First-principles data

SevenNet-0 (machine-learned potential) gives B2 FeRh (space group Pm-3m) a volume of 13.7 Å³/atom. When it is measured, the volume is 13.41 Å³/atom (diffraction).

PET-OMat-S (machine-learned potential) gives AgIn (space group Pm-3m) a volume of 21.6 Å³/atom.